Calculated properties

LDA gives cubic BaCl2 an average volume per atom of 30.1 Å^3/atom. Measurements on it find a volume of 32.95 Å³/atom (diffraction). TPSS gives YC6 (yttrium carbide) (space group Pm-3m) an average volume per atom of 9.8 Å^3/atom.